DFT results

We ran HSE06@PBE on NaSbTe2 in R-3m (+3.6% uniaxial strain along [0001], other dimensions held) and found that its calculated lowest direct bandgap is 1.550 eV. Experiment gives unstrained NaSbTe2 (alloy, Fm-3m) a band gap of 0.47 eV.
We ran r2SCAN on Ag2O3 (silver oxide) in Pn-3m, no. 224 and found that its lattice constant a is 5.022 Å, its mass per unit volume is 6.916 g cm⁻³ and its avg. NN distance r_NN is 2.175 Å. As measured, Ag2O3 (Fdd2) has a density of 7.084 g/cm³.
When CdGeI4 in Pm, no. 6 (-2.25% uniaxial strain along [010], other dimensions held) is calculated with HSE06@PBE, the calculated lowest direct bandgap is 2.913 eV.
When rock-salt VC in Fm-3m, no. 225 (+1.6% biaxial strain in the (001) plane) is calculated with PET-MAD-S 1.6 (machine-learned potential), the softest optical mode frequency at q = 0 (negative if unstable) is 454.0 cm^-1.